DFT results

r²SCAN gives Sn2Se3S (R-3m) a calculated VBM–CBM gap of 0.66 eV.
PBE predicts that Y2CdZrO6 (P21/c) has a calculated VBM–CBM gap of 2.00 eV.
HSE06@PBE predicts that cubic SrZrO3 (Pm-3m) has a calculated VBM–CBM gap of 5.21 eV.
PBE gives YAlN2 (Ima2) a calculated VBM–CBM gap of 1.46 eV.
GW (G₀W₀@PBEsol) gives 4H-carborundum (at 5 GPa) a calculated VBM–CBM gap of 3.15 eV. As measured, SiC (4H, P63mc) has a band gap of 3.28 eV (p-type).
SCAN predicts that Nb3Sn (niobium-three-tin) (Pm-3m) has a calculated VBM–CBM gap of 0.00 eV. Experimentally, Nb3Sn (A15, Pm-3n) has a band gap of 0 eV (a metal, no gap).
PBE predicts that NiPtCu (P3m1) has a calculated VBM–CBM gap of 0.00 eV.
PBEsol gives Fe2CTe (Pmc21) a calculated VBM–CBM gap of 0.00 eV.
GW (G₀W₀@PBE) predicts that rock-salt sodium fluoride (+2% uniaxial strain along [110], other dimensions held) has a calculated VBM–CBM gap of 10.21 eV. Measurements on unstrained NaF (Fm-3m) find a band gap of 11.5 eV.
HSE06@PBE predicts that a sheet of Bi3SbTe6 (-1.2% uniaxial strain along a shortest lattice vector) has a calculated VBM–CBM gap of 1.27 eV.
PBE predicts that Ge7C (P3m1) (+1.6% biaxial strain in the (0001) plane, other dimensions held) has a calculated VBM–CBM gap of 0.00 eV.
B3LYP predicts that CdZn3S4 (P3m1) has a calculated VBM–CBM gap of 3.10 eV. When Cd0.25Zn0.75S (alloy, P63mc) is measured, the band gap is 3.2 eV (film, optical absorption).
PBEsol predicts that corundum-type chromium sesquioxide has a calculated VBM–CBM gap of 1.39 eV. In experiments on it, the band gap is 3.3 eV (mostly optical).
LDA predicts that MgCdSn2O6 (R3) has a calculated VBM–CBM gap of 1.55 eV.
PBE0@PBE predicts that Sn2Ge3S2Te3 (Cm) (-2.4% uniaxial strain along [010], other dimensions held) has a calculated VBM–CBM gap of 1.08 eV.
PBEsol predicts that ScAl5WO12 (P1) has a calculated VBM–CBM gap of 2.91 eV.
HSE06 gives SrCaF4 (P4/mmm) a calculated VBM–CBM gap of 9.11 eV.
PBEsol predicts that Ba3ZrTi2O9 (Amm2) has a calculated VBM–CBM gap of 2.13 eV.
GW (G₀W₀@PBE) gives open-framework Si (Si24) (Cmcm) (remark: doubtful: the step to a band edge, which was taken from another method's bands, may not hold here) a calculated VBM–CBM gap of 1.00 eV. In experiments on it, the band gap is 1.3 eV (Si24, orthorhombic, direct, approximate value).
PBEsol gives Ag2HCl (R-3m) a calculated VBM–CBM gap of 0.18 eV.
r²SCAN gives a two-dimensional crystal of Ga2SeS a calculated VBM–CBM gap of 2.66 eV.
r²SCAN predicts that KLaHfTiO6 (F-43m) (at 3 GPa) has a calculated VBM–CBM gap of 2.90 eV.
PBE gives Nb3TaO8 (C222) (+0.75% shear strain between [100] and [001]) a calculated VBM–CBM gap of 0.00 eV.
WC predicts that Y2Re4SnGeC2 (Amm2) has a calculated VBM–CBM gap of 0.00 eV.
GW (G₀W₀@PBE) gives InGaN2 (R3m) a calculated VBM–CBM gap of 0.81 eV. In the lab, In0.5Ga0.5N (alloy, wurtzite, P63mc) shows a band gap of 1.75 eV (film, 295 K, optical absorption).
r²SCAN gives In2GeSiO7 (Cm) (+2% biaxial strain in the (010) plane) a calculated VBM–CBM gap of 3.00 eV.
GW (G₀W₀@PBE) gives WMoS4 (P-3m1) (+1% biaxial strain in the (0001) plane) a calculated VBM–CBM gap of 1.32 eV. Experimentally, unstrained WMoS4 (alloy, P63/mmc) has a band gap of 1.4 eV (photoluminescence at ambient conditions).
HSE06@PBE predicts that HfZrO4 (hafnium zirconate) (R-3m) (at 4.5 GPa) has a calculated VBM–CBM gap of 5.52 eV.
LDA gives Hg2CdTe3 (C2) (+2.4% biaxial strain in the (001) plane) a calculated VBM–CBM gap of 0.40 eV.
HSE06 gives GeSi3O8 (C2/m) (+0.75% biaxial strain in the (010) plane) a calculated VBM–CBM gap of 5.49 eV.
HSE06@PBE gives Nb2O5 (diniobium pentoxide) (Pbam) a calculated VBM–CBM gap of 4.43 eV. In the lab, Nb2O5 (amorphous) shows a band gap of 3.4 eV.
mBJ gives CaMgMnO4 (Fmm2) (remark: doubtful) a calculated VBM–CBM gap of 1.79 eV.